Computed values

[r²SCAN] β-ZnP2 in P21/c: calculated E_g = 1.0 eV; vs experimental value: band gap = 1.6 eV (beta, monoclinic, exciton optical spectroscopy)
[r²SCAN] Ti3C2Sb2 in R-3m, (0001) surface, slab: large: fluorine adsorption energy calculated with the r²SCAN functional = 1.07 eV
[r²SCAN] orthorhombic UY₂N₃ in No. 71: shear elastic modulus = 117 GPa, Young's modulus = 285 GPa
[r²SCAN] orthorhombic Ag₂GeS₃ in No. 36, (100) face: VBM depth below vacuum = 5.9 eV